Calculated properties

Task: estimate the HSE06 result for Ba3GeO (Pnma).
Answer: theoretical smallest direct band-gap energy E<sub>g</sub>,dir 0.58 eV and theoretical fundamental gap including spin–orbit effects 0.57 eV
In experiments on it, the optical gap is 0.58 eV (at an unstated temperature, by diffuse reflectance, on a polycrystal) and the band gap is 0.58 eV (orthorhombic inverse perovskite, ceramic, 300 K, diffuse reflectance).

Task: estimate the HSE06 result for MnW<sub>6</sub>O<sub>12</sub> (R-3).
Answer: theoretical smallest direct band-gap energy E<sub>g</sub>,dir 2.15 eV

Task: estimate the HSE06 result for KSi<sub>3</sub>As<sub>3</sub> (Pbam).
Answer: theoretical smallest direct band-gap energy E<sub>g</sub>,dir 2.07 eV

Q: What does HSE06 give for CaZnAsF (P4/nmm)?
A: The theoretical smallest direct band-gap energy E<sub>g</sub>,dir is 1.94 eV and the theoretical fundamental gap including spin–orbit effects is 1.85 eV.

Task: estimate the HSE06 result for SbO<sub>2</sub>F (P2<sub>1</sub>/c).
Answer: theoretical smallest direct band-gap energy E<sub>g</sub>,dir 3.35 eV, theoretical fundamental gap including spin–orbit effects 3.36 eV, crystal density 5.35 g/cm³ and decomposition energy (negative if stable) -19 meV atom⁻¹

Task: estimate the HSE06 result for 8H-ZnS.
Answer: theoretical smallest direct band-gap energy E<sub>g</sub>,dir 3.39 eV
Experiment gives it a band gap of 3.83 eV (8H).

Q: What does HSE06 give for SiO2 (I41/amd)?
A: The theoretical smallest direct band-gap energy E<sub>g</sub>,dir is 9.16 eV.
As measured, SiO2 (P42/mnm) has an optical gap of 8.75 eV (single crystal, 290 K, optical absorption threshold).

Q: What does HSE06 give for BaAg<sub>2</sub>GeS<sub>4</sub> (I-42m)?
A: The theoretical smallest direct band-gap energy E<sub>g</sub>,dir is 2.16 eV.

Q: What does HSE06 give for Sr2CaF6 (P3112)?
A: The theoretical smallest direct band-gap energy E<sub>g</sub>,dir is 9.26 eV.

Task: estimate the HSEsol result for Na<sub>3</sub>LiF<sub>4</sub> (Pm-3m).
Answer: theoretical smallest direct band-gap energy E<sub>g</sub>,dir 8.94 eV, crystal density 2.82 g/cm³ and decomposition energy (negative if stable) 55 meV atom⁻¹

Task: estimate the r2SCAN result for Ti<sub>2</sub>(CN<sub>2</sub>)N<sub>2</sub> (I4/mmm).
Answer: theoretical smallest direct band-gap energy E<sub>g</sub>,dir 1.05 eV

Q: What does HSE06 give for NbO<sub>2</sub>(NO<sub>3</sub>) (C2/c)?
A: The theoretical smallest direct band-gap energy E<sub>g</sub>,dir is 3.39 eV and the theoretical fundamental gap including spin–orbit effects is 2.83 eV.